First-principles data

Measurements on AlN (wurtzite, P63mc) find an electron affinity of 1.9 eV (298 K). Calculations on the (1 1 0) surface plane of AlN (aluminum nitride) (#225) (slab thickness = 22.9 Å) with PBE+D4 yield an electron affinity of 3.3 eV.
Calculations on the (0 0 1) surface plane of ordered Mg₀.₆Zn₀.₄O (#71) (slab thickness = 15.0 Å) with PBE+D3(BJ) yield an electron affinity of 2.9 eV.
With HSE06@PBE, we obtain for a sheet of BN an electron affinity of 1.0 eV.
Calculations on the (11-20) surface plane of KCaCO₃F (#187) (slab thickness = 7.7 Å) with DFT (LDA) yield an electron affinity of 1.8 eV.
With DFT-r2SCAN, we obtain for a two-dimensional structure of Bi₂Sb₄Te₆Se₃ an electron affinity of 4.5 eV.
With DFT-PBEsol, we obtain for the (11-20) surface plane of ordered Mg₀.₅Zn₀.₅Te (#156) (slab thickness = 11.0 Å) an electron affinity of 3.5 eV.
Calculations on the (0001) surface of beta-Sn3N4 (P63/m) (8.6 Å film) with DFT-r2SCAN yield an electron affinity of 5.6 eV.
With HSEsol, we obtain for the (1 0 0) surface plane of ordered Hf₀.₅Ti₀.₅O₂ (#119) (slab thickness = 7.8 Å) an electron affinity of 3.4 eV.
As measured, WS2 (R3m) has an electron affinity of 3.62 eV (film, 1 layer, inverse photoemission with UPS). Calculations on a two-dimensional structure of 2H-tungsten disulfide (2L) with vdW-DF2 yield an electron affinity of 4.6 eV.
Calculations on a two-dimensional structure of PAsO₄ (#62) (2L) with DFT (LDA) yield an electron affinity of 4.8 eV.
With revPBE+D3(BJ), we obtain for the (11-20) surface plane of Al₂NP (#156) (slab thickness = 8.7 Å) an electron affinity of 3.9 eV.
Calculations on the (1 0 0) surface plane of ordered ZnS₀.₂Se₀.₈ (#119) (slab thickness = 5.9 Å) with DFT-PBEsol yield an electron affinity of 3.7 eV.
Calculations on the (11-20) surface plane of BaSrNF (#160) (slab thickness = 3.8 Å) with DFT-PBE yield an electron affinity of 1.2 eV.
When ZnS (phase not stated) is measured, the electron affinity is 3.9 eV (300 K). Calculations on the (10-10) surface plane of 6H-zinc sulfide (#186) (slab thickness = 7.5 Å) with DFT (LDA) yield an electron affinity of 4.3 eV.
Calculations on the (11-20) surface plane of ordered Ga₀.₅Al₀.₅P₀.₇₅As₀.₂₅ (#160) (slab thickness = 5.9 Å) with DFT-PBE yield an electron affinity of 5.0 eV.
Calculations on the (0 1 0) surface plane of cotunnite-type barium hydride (slab thickness = 10.3 Å) with optB88-vdW yield an electron affinity of 1.3 eV.
Calculations on the (11-20) surface plane of ScGaO₃ (#148) (slab thickness = 5.2 Å) with DFT (LDA) yield an electron affinity of 4.2 eV.
Calculations on the (0 0 1) surface plane of CsAlBr₄ (cesium tetrabromoaluminate) (#62) (slab thickness = 5.1 Å) with DFT-PBE yield an electron affinity of 2.3 eV.
Calculations on the (11-20) surface plane of ordered Cd₀.₅Zn₀.₅S (#156) (slab thickness = 6.0 Å) with AM05 yield an electron affinity of 3.6 eV.
Calculations on a two-dimensional structure of SnBiSbTe₄ (#160) (1 monolayer) with rVV10 yield an electron affinity of 4.5 eV.
With revTPSS, we obtain for a two-dimensional structure of MoS₂ (molybdenum disulfide) (at an in-plane biaxial strain of +1.2%) an electron affinity of 4.3 eV.
With DFT-r2SCAN, we obtain for the (1 1 0) surface plane of 3C-silicon carbide (#216) (9.2 Å thick hydrogen-passivated film) an electron affinity of 2.9 eV.
With DFT-r2SCAN, we obtain for the neutral point defect Se_Te in a sheet of WSeTe (36 atoms per supercell) (remark: doubtful) an electron affinity of 3.5 eV.
Calculations on the (0 1 0) surface plane of Ga₃AsSb₂ (#44) (slab thickness = 6.3 Å) with DFT-r2SCAN yield an electron affinity of 4.7 eV.